Computed values

[r2SCAN meta-GGA] orthorhombic Al₃CuRu₂ (Cmmm): lattice constant a = 4.126 Å, lattice constant b = 12.50 Å, lattice constant c = 3.050 Å, density = 7.319 g/cm³, mean distance to the nearest neighbour = 2.537 Å, shortest distance between two atoms = 2.504 Å
[r2SCAN meta-GGA] hexagonal ClLa₅Sn₃ (P6₃/mcm): lattice constant a = 9.667 Å, lattice constant c = 6.952 Å; vs experiment: a = 9.603 Å